Calculated properties

Crystal & Space group & System & Theory & Remark & Result & measured \\
\hline
Mn2InSbO6 & R3 & - & HSE06 & not the ground state & maximum local spin moment 4.386 μB & Mn2InSbO6 (alloy, R3): ordered moment 3.2 μB (for Mn, 2 K, neutron powder diffraction) \\
Ba2LaRuO6 & R-3 & biaxial ε∥ = -1.5%, (0001) plane & HSE06 & not the ground state & maximum local spin moment 1.877 μB; elastic strain energy 3.864 meV atom⁻¹; mean in-plane normal stress in the tension-positive convention -2.544 GPa & unstrained Ba2LaRuO6 (P-1): ordered moment 1.96 μB (powder, for Ru, neutron diffraction) \\